First-principles data

Calculations on lithium zinc bromide [#82] with SevenNet-l3i5 (machine-learned potential) yield a bulk modulus K of 10 GPa.
With BEEF-vdW, we obtain for AgPdO2 [#47] (under biaxial strain of +2% in the (001) plane) a calculated band gap of 0.00 eV.
Calculations on zinc-blende aluminum antimonide with DD-RSH-CAM yield a calculated lowest direct bandgap of 2.010 eV. Measurements on it find a smallest direct gap of 2.3 eV (zincblende, 295 K, critical point E0, electroreflectance).
Calculations on VMgBr4 [#10] with GW (G₀W₀@r2SCAN) yield a calculated band gap of 4.04 eV.
Calculations on HfCu2MgTe4 [#121] (under biaxial strain of -1% in the (001) plane) with vdW-DF3-opt2 yield a calculated lowest direct bandgap of 0.806 eV.
Calculations on In2AlGaSe4 [P1] (+1.6% biaxial strain in the (001) plane, other dimensions held) with sX-LDA yield a calculated lowest direct bandgap of 1.179 eV.
With r2SCAN, we obtain for VWSi2 [#187] a calculated band gap of 0.00 eV.
With PBEsol, we obtain for Cd3Be2Se5 [#160] an E_f of -0.55 eV atom⁻¹.
With vdW-DF3-opt1, we obtain for RbCsTeF6 [#143] (remark: doubtful: it relaxed to a cell whose proportions differ from the given one's by over 8%) a volume of 18.3 Å³/atom.
Calculations on GaAg2SrS4 [#121] with HISS yield a density of states within about 0.2 eV of the Fermi energy of 0.314 states/eV per atom.
Calculations on Ba2PbS3 [P-3m1] with SCAN+rVV10 yield a calculated band gap of 2.30 eV.
With r2SCAN, we obtain for MgCd2S3 [P-3m1] (remark: without LO-TO splitting) a highest phonon wavenumber at q = 0 (without LO–TO splitting) of 323 1/cm.
Calculations on Li2Cs2SeTe [#99] with MS-PBEl yield an E_f of -1.15 eV atom⁻¹.
With PBEsol, we obtain for SrLiSb [#129] an elastic stiffness constant C33 of 47.85 GPa, an elastic stiffness constant C44 of 26.15 GPa, a Voigt-Reuss-Hill Poisson ratio ν_VRH of 0.215, a longitudinal wave velocity of the polycrystalline aggregate of 3.957 km s⁻¹, a shear sound speed (polycrystalline) of 2.384 km s⁻¹ and a Debye characteristic temperature from elastic data of 261.6 K.
Calculations on chalcopyrite silver indium telluride (at 1 GPa) with r2SCAN yield a volume of 33.3 Å³/atom. Measurements on AgInTe2 (I-42d) at ambient pressure find a volume of 33.02 Å³/atom (diffraction).
Calculations on TeOF2 [#29] with HSE06+D3(BJ) yield an E_f of -1.66 eV atom⁻¹.
Calculations on RuSc2Mg3 [#123] with AM05 yield a density of states within about 0.2 eV of the Fermi energy of 0.453 states/eV per atom.
Calculations on Cd2MgBeTe4 [#111] with r2SCAN-L yield an E_f of -0.60 eV atom⁻¹.
Calculations on A15 AuNb3 ((110)-plane biaxial strain: +1%, cell clamped out of plane) with HSE06 yield a lowest optical phonon frequency at Γ (imaginary shown as negative) of 67.07 1/cm.
With HSE06, we obtain for Tl2MgSiTe4 [#121] (under uniaxial strain of -3% in the [100] direction) a volume of 31.9 Å³/atom.
Calculations on ordered Mg0.5Hg0.5Te [#31] with r2SCAN-L yield a volume of 32.2 Å³/atom.
With HSE06, we obtain for AlGaIn2P4 [#82] a calculated band gap of 2.30 eV. Measurements on Al0.25Ga0.25In0.5P (alloy, F-43m) find a band gap of 2.25 eV (disordered alloy, at direct-indirect crossover composition).
Calculations on NbTiZr2Ge2 [#115] with PET-OMat-S (machine-learned potential) (remark: without LO-TO splitting) yield a highest phonon wavenumber at q = 0 (without LO–TO splitting) of 313 1/cm.
With revTPSS, we obtain for Te2SeSO8 [#8] a calculated band gap of 3.08 eV.